Simulation summary

B20 manganese monosilicide (P2₁3, cubic), +0.8% uniaxial deformation along [111] / PET-OMat-S (machine-learned potential) / volume 11.6 Å³ per atom [experiment: unstrained MnSi (P213): volume 11.82 Å³/atom (diffraction)]
Nd2CuO4-type La₂PdO₄, at a pressure of 8 GPa / AM05 (remark: doubtful) / density of states within about 0.2 eV of the Fermi level 0.330 states/eV per atom
AgZn₂GaO₄ (P2/m, monoclinic) / PBE+D3 / volume 11.5 Å³ per atom
GaAlN₂ (Pmn2₁, orthorhombic), at a pressure of 4 GPa / DFT-PBE / calculated smallest direct gap 2.792 eV
HfTiN2 (Pmmn), +1.5% biaxial strain in the (001) plane / DFT-PBEsol / lattice constant a 3.140 Å / lattice constant b 4.437 Å / lattice constant c 6.098 Å / density 9.942 g/cm³ / mean distance to the nearest neighbour 2.161 Å / shortest distance from Ti to its first shell of neighbours 2.129 Å
antimony sulfide (Sb₂S₃), free-standing 2D crystal, isotropic in-plane strain of +0.75% / optB88-vdW / electron affinity 4.49 eV
Au4N3Br2Cl (C2), -1.5% uniaxial strain along [100] / rev-vdW-DF2 / density of states within about 0.2 eV of the Fermi level 0.206 states/eV per atom
TaNbB₂ (Cc, monoclinic) / DFT-PBE (remark: doubtful: it includes the strain energy of another functional's geometry) / energy relative to the Amm2 order 0.005 meV/atom
rutile TiO2 (P42/mnm) / WC (remark: doubtful: it includes the strain energy of another functional's geometry) / energy relative to the anatase structure 11.43 meV/atom
MgScS₂I (I4̄m2, tetragonal), +0.75% (001) biaxial strain / BLYP / volume 28.6 Å³ per atom
rock salt lanthanum antimonide (Fm3̄m, cubic), +2% (001) biaxial strain / vdW-DF2 / lowest optical phonon at the zone centre (negative if imaginary) 91.79 cm⁻¹
Ag3Cu9Sn4 (Pm) / RPBE / volume 16.6 Å³ per atom